Simulation summary

We ran r²SCANh on Be2ZnN2 (P4_2/nmc) and found that its atomic volume is 8 Å³/atom.
When Tl2AgSbSe4 (I-42m) is calculated with DFT (r2SCAN), the atomic volume is 29 Å³/atom.
We ran DFT (r2SCAN) on Pt4SrB4 (I4/m) and found that its atomic volume is 14 Å³/atom.
We ran DFT (r2SCAN) on TaNaS3 (C2/m) and found that its atomic volume is 23 Å³/atom.
We ran DFT-PBE on Fe2Ti4Ge3 (Amm2) and found that its atomic volume is 15 Å³/atom.
When AuYGe (P6_3mc) is calculated with DFT (r2SCAN), the atomic volume is 22 Å³/atom.
When iron oxyfluoride (Ama2) is calculated with r²SCAN+U, the atomic volume is 11 Å³/atom.
When MnCuRbS2 (I-4m2) is calculated with DFT (r2SCAN), the atomic volume is 21 Å³/atom.
We ran DFT (r2SCAN) on PdMnGe (P-62m) and found that its atomic volume is 15 Å³/atom. When it is measured, the volume is 15.17 Å³/atom (diffraction).
We ran DFT (r2SCAN) on PdTlF3 (Fd-3m) and found that its atomic volume is 18 Å³/atom.
We ran DFT (r2SCAN) on CaS2O6 (R-3m) and found that its atomic volume is 17 Å³/atom.
We ran hybrid DFT (HSE06) on AlSO4F (C2/c) and found that its atomic volume is 11 Å³/atom.
We ran r²SCAN+D4 on P2S2Br8 (P-1) and found that its atomic volume is 33 Å³/atom.
We ran DFT (r2SCAN) on KCa2(HPO4)(H2PO4)3·2H2O (P1) and found that its atomic volume is 11 Å³/atom.
When MgTlRb2F6 (Fm-3m) is calculated with r²SCAN+U, the atomic volume is 16 Å³/atom.
When BeMg2P2 (P3m1) is calculated with LAK, the atomic volume is 18 Å³/atom.
When TaZrTe (P4/nmm) is calculated with r²SCAN+rVV10, the atomic volume is 23 Å³/atom.
We ran DFT (r2SCAN) on Y2Th5O13 (P1) and found that its atomic volume is 15 Å³/atom.
We ran DFT (r2SCAN) on GaZnCo2Mn4 (C2) and found that its atomic volume is 13 Å³/atom.
When CrSeCl (Pmmn) is calculated with r²SCAN+rVV10, the atomic volume is 21 Å³/atom.
We ran DFT (r2SCAN) on K2LaNbO6 (P-42_1m) and found that its atomic volume is 16 Å³/atom.
We ran r²SCAN+rVV10 on TcOsCl6 (P-31m) and found that its atomic volume is 23 Å³/atom.
When NdSbTe (P4/nmm) is calculated with r²SCAN+rVV10, the atomic volume is 30 Å³/atom.
We ran DFT (r2SCAN) on CmNiOs (Imma) and found that its atomic volume is 17 Å³/atom.